Simulation summary

Within GW (G₀W₀@r2SCAN), Pb5ZnS3Te3 (P3m1) (on the lattice of Pb5CdS3Te3) is found to have a theoretical band gap of 1.02 eV. Within PBEsol+SOC, AgFSrTe (P4/nmm) is found to have a theoretical band gap of 1.12 eV. Within HSE06, Ag3AlGa2S6 (P31c) (+0.8% uniaxial strain along [11-20]) is found to have a theoretical band gap of 2.05 eV. Within OFR2, FeNb6Sn2 (P-62m) is found to have a theoretical band gap of 0.00 eV. Within HSE06+D3, I3OP (Pmn2_1) (+1% strain applied along the [001] axis) (remark: doubtful: the differences between the cells may be largely numerical noise or rounding) is found to have a theoretical band gap of 3.20 eV. tetragonal CaO3Ti (I4/mcm) was studied in r2SCANh, where its theoretical band gap equals 3.58 eV. Experimentally, CaO3Ti (Pnma) has a band gap of 3.3 eV (powder, diffuse reflectance). Within DSH, GaInO4Zn (R3m) ((11-20)-plane biaxial strain: +3%) is found to have a theoretical band gap of 3.70 eV. Experiment gives unstrained GaInO4Zn (R-3m) a band gap of 3.5 eV (single crystal). AlCl4Hg2Tl (Cm) was studied in HSE06, where its theoretical band gap equals 1.68 eV. GaIn3N3Sb (P3m1) (+1.5% strain applied along the [0001] axis) was studied in r2SCAN+rVV10, where its theoretical band gap equals 0.00 eV. Within HSE06, Cu5Pd4 (Immm) is found to have a theoretical band gap of 0.00 eV. Within PBEsol, LiNaS2Zn (P3m1) (at the lattice parameters of NaLiZnSe2) is found to have a theoretical band gap of 1.45 eV. In experiments on unstrained LiNaS2Zn (alloy, P-3m1), the band gap is 3.41 eV (UV-Vis transmission). Within GW (G₀W₀@HSE06), GeHgLi2S2Se2 (Fmm2) ((001)-plane biaxial strain: -2%) is found to have a theoretical band gap of 2.80 eV. HgMg2Se2Te (Cm) was studied in QSGW, where its theoretical band gap equals 2.76 eV. C6H4Te4 (P21/c) was studied in M08-HX, where its theoretical band gap equals 3.45 eV. Within rev-vdW-DF2, I6PbPd (R-3m) is found to have a theoretical band gap of 0.00 eV. ReSe4V (Cm) (6 GPa) was studied in HSE06+D3(BJ), where its theoretical band gap equals 0.00 eV. Within r2SCAN, V3SnO8 (P2) (+0.75% biaxial strain in the (100) plane) is found to have a theoretical band gap of 0.00 eV. AsCs3O4 (Imm2) was studied in B1WC, where its theoretical band gap equals 4.79 eV. AgSbSn2 (R-3m) was studied in LDA, where its theoretical band gap equals 0.00 eV. As4Hg2SiSn (Aem2) was studied in r2SCAN, where its theoretical band gap equals 0.00 eV. Co2Ge2NiRu (P3m1) was studied in PBEsol+DMFT, where its theoretical band gap equals 0.00 eV. Within MS1, Al2As3In2N (Pmm2) (at the lattice parameters of In2Al2NP3) is found to have a theoretical band gap of 0.00 eV. Within HSE06+D3, rhombohedral S (R-3) is found to have a theoretical band gap of 3.43 eV. Measurements on S (Fddd) find a band gap of 2.6 eV (300 K). Within rev-vdW-DF2, monoclinic As2Te3 ((100)-plane biaxial strain: -1.6%) is found to have a theoretical band gap of 0.27 eV. As measured, unstrained As2Te3 (monoclinic, C2/m) has a band gap of 1.0 eV (0 K).